Compound & Symmetry & System & Theory & Remark & Result & observed \\
\hline
BaAl4 & I4/mmm & neutral Al vacancy (4-fold site), 45-atom cell, Al-rich & r²SCAN & doubtful & formation energy 1.35 eV & - \\
C1 N1 Zr3 & R3c & neutral Va(C) center, supercell size: 30 atoms, reference: pure elements & PET-OMat-S (machine-learned potential) & - & formation energy 1.54 eV & - \\
wurtzite GaAs & - & - & PET-MAD-S 1.6 (machine-learned potential) & - & average volume per atom 22.8 Å³/atom & GaAs (F-43m): volume 22.59 Å³/atom (diffraction) \\
Mo2 S6 W1 & Cm & isolated sheet, number of layers: 1 & PW91 & - & calculated direct band gap 1.801 eV & - \\
S1 Ti1 & - & (11-20) slab, ≈8-Å-thick layer & LDA & - & electronic DOS in a window of about ±0.2 eV centered on the Fermi energy 0.947 states/eV per atom & - \\
ordered AlSe0.5S0.5 & P6_3mc & isolated sheet, 2 ML & HSE & doubtful & ionisation energy 6.34 eV & - \\
B2NP & P3m1 & (11-20) surface, 8.6 Å film & r²SCAN & - & ionisation energy 4.79 eV & - \\
ordered Sn0.4Si0.6C & R3m & neutral Va(Si) center (site 3 of 3), supercell size: 30 atoms, reference: pure elements & PET-OMat-S (machine-learned potential) & - & formation energy 6.52 eV & - \\
O8 Ti1 V1 W2 & Cm & - & GGA-PBEsol & - & net magnetic moment μ 0.08 μB/atom & - \\
Al1 Bi1 La1 O6 Sc1 & R3 & - & GGA-PBE & doubtful & orientationally averaged effective hole mass (harmonic average) 2.774 mₑ & - \\
vacancy-ordered double perovskite Cs2PbCl6 & Fm-3m & - & GGA-PBE & - & ΔHf -1.39 eV/atom & - \\
orthorhombic GeS & Pnma & sheet, 5 layers & vdW-DF-cx & - & electron affinity (EA) 3.64 eV & GeS (Pnma): electron affinity 4.11 eV (photoemission ionisation energy minus band gap) \\
ZrGeSi4N8 & F-43m & - & GGA-PBEsol & - & longitudinal wave velocity of the polycrystalline aggregate 9.493 km s⁻¹; polycrystalline transverse sound velocity 5.269 km s⁻¹; θD from elastic constants 826.9 K & - \\
Mo1 S2 Se2 W1 & Pm & isolated sheet, 2 ML & PBE+rVV10L & - & electron affinity (EA) 3.94 eV & - \\
Ba1 O6 Sn1 Sr1 Ti1 & I-4 & - & rigid-ion Morse (force field) & doubtful & θD from elastic constants 537.4 K & - \\
As5 Ga2 In4 P1 & Cm & - & GGA-PBEsol & doubtful: it relaxed to a cell whose proportions differ from the given one's by over 8% & formation energy referenced to the Imm2 phases of In2GaP3 and In2GaAs3 5.258 meV per atom & - \\
K2 Sn1 Te3(001) slab & Cmce & d_slab = 8.8 Å & AM05 & doubtful: it includes the strain energy of another functional's geometry & surface formation energy 0.18 J/m² & - \\
gamma-MoC & - & neutral Va(C) center, 36-atom simulation cell, Mo-rich chemical potentials & PET-OMAD-S (machine-learned potential) & - & formation energy 1.47 eV & - \\
Ga1 Sb1 V1(0001) slab & P3_112 & d_slab = 11.6 Å & PET-OMat-S (machine-learned potential) & - & surface formation energy 0.83 J/m² & - \\
Mo1 Ni4 Re1(100) slab & C2/m & d_slab = 15.3 Å & GGA-PBEsol & - & electronic DOS in a window of about ±0.2 eV centered on the Fermi energy 0.911 states/eV per atom & - \\
GaAlAsSb & P3m1 & - & LDA & - & me* 0.13 mₑ & - \\
C2 Nb1 Si1 & P3m1 & N(C) center (site 1 of 6), N doping level: 5.56% & r²SCAN & - & cell parameter a 3.205 angstrom; cell length c 16.43 angstrom; mean dopant-site bond length (CN = 4) 2.020 angstrom; ΔV/V (per-atom volumes) -0.292 % & - \\
Ga3 Mg1 & P6_3/mmc & neutral Mg(Ga) center, 24-atom simulation cell & r²SCAN & doubtful & electronic DOS in a window of about ±0.4 eV centered on the Fermi energy 0.392 states/eV per atom & - \\
Al2 N3 Y1(100) slab & P2_1/m & d_slab = 16.7 Å & GGA-PBE & - & work function Φ 3.00 eV & - \\